Calculations on ScPO4 (I41/a) with DD-r²SCANH yield a calculated Eg of 7.37 eV. As measured, ScPO4 (I41/amd) has a band gap of 7.2 eV.
Calculations on Co5 Li1 (Cmmm, no. 65) with r2SCAN yield a calculated Eg of 0.00 eV.
Calculations on Rb34 S24 Sr7 (P1, no. 1) with HSE06 yield a calculated Eg of 3.03 eV.
Calculations on NaNbN2 (I41/amd) with HSE06 yield a calculated Eg of 0.44 eV.
Calculations on Cu1 Nd2 Rb1 S4 (Cmcm, no. 63) with HSE06 (remark: 4f levels left out) yield a calculated Eg of 1.81 eV.
Calculations on Br2 O2 Rb4 (I4/mmm, no. 139) with HSE06 yield a calculated Eg of 2.63 eV.
Calculations on Al2 Ca3 O12 Te2 (P1, no. 1) with HSE06 yield a calculated Eg of 4.14 eV.
With HSE06, we obtain for Bi1 Ca2 H1 (P4/nmm, no. 129) a calculated Eg of 0.85 eV.
Calculations on Ag1 Cl3 Na2 (I4/mmm, no. 139) with r2SCAN yield a calculated Eg of 2.56 eV.
Calculations on I2 Lu1 O2 Y1 (R3m, no. 160) with DD-r²SCANH with spin-orbit coupling yield a calculated Eg of 3.48 eV.
With HSE06, we obtain for Bi2 Cl1 O4 Sm1 (P4/mmm, no. 123) (remark: 4f levels left out) a calculated Eg of 2.26 eV.
With r²SCAN+U, we obtain for Mo7 O43 P12 (P1, no. 1) a calculated Eg of 0.76 eV.
Calculations on Au1 Bi1 S2 (R-3m, no. 166) with r2SCAN yield a calculated Eg of 0.94 eV.
Calculations on Bi1 Lu1 O2 Se1 (P21/m, no. 11) with HSE06+D3 yield a calculated Eg of 2.67 eV.
With HSE06, we obtain for Sr3TiO5 (C2) a calculated Eg of 4.06 eV.
Calculations on β-Sn (I41/amd, no. 141) with PBE yield a calculated Eg of 0.00 eV. As measured, it has a band gap of 0 eV (a metal, no gap).
Calculations on Hf6NiSb2 (P-62m) with r2SCAN yield a calculated Eg of 0.00 eV.
With HSE06, we obtain for Cd1 K2 S4 Si1 (Pmmn, no. 59) a calculated Eg of 3.56 eV.
With HSE06, we obtain for Br1 In1 (Pm-3m, no. 221) a calculated Eg of 1.40 eV. When Br1 In1 (Cmcm) is measured, the band gap is 2.13 eV (an indirect exciton gap, at 2 K, by wavelength-modulated absorption, on a single crystal).
With HSE06+D3, we obtain for monoclinic KClO3 (P21/m, no. 11) a calculated Eg of 7.29 eV. When it is measured, the band gap is 8.0 eV (reflection and photoemission yield spectra).
With r2SCAN, we obtain for O5 Sb1 V1 (C2/c, no. 15) a calculated Eg of 2.37 eV.
With r2SCAN, we obtain for Pd5 Th3 (P-62m, no. 189) a calculated Eg of 0.00 eV.
With HSE06, we obtain for B1 Ba1 F1 O3 Zn1 (P-6, no. 174) a calculated Eg of 5.44 eV. In the lab, it shows an optical gap of 5.56 eV (UV cut-off).
With r2SCAN, we obtain for Cu1 Si1 Zr1 (Pnma, no. 62) a calculated Eg of 0.00 eV.
Calculations on Dy1 La1 Mg1 S5 Sr1 (Cmc21, no. 36) with PBE (remark: 4f levels left out) yield a calculated Eg of 1.47 eV.
Calculations on I1 Ir1 Se1 (F-43m, no. 216) (start: r²SCAN) with GW (G0W0@r²SCAN) yield a calculated Eg of 1.80 eV.
With HSE06, we obtain for O4 Ra2 Si1 (P-3m1, no. 164) a calculated Eg of 4.76 eV.
With HSE06, we obtain for Li2 Mn1 Se2 (Fdd2, no. 43) a calculated Eg of 3.61 eV.
With HSEsol, we obtain for CdGa2S4 (P-42m) a calculated Eg of 2.83 eV. Experimentally, CdGa2S4 (I-4) has a band gap of 3.44 eV (single crystal, photoelectric measurements).
With r2SCAN, we obtain for LuNi4B (P6/mmm) a calculated Eg of 0.00 eV.
Calculations on Hf7Ge3O20 (C2) with r2SCAN yield a calculated Eg of 4.71 eV.
Calculations on BeSiN2 (Pm) with HSE06 yield a calculated Eg of 5.84 eV.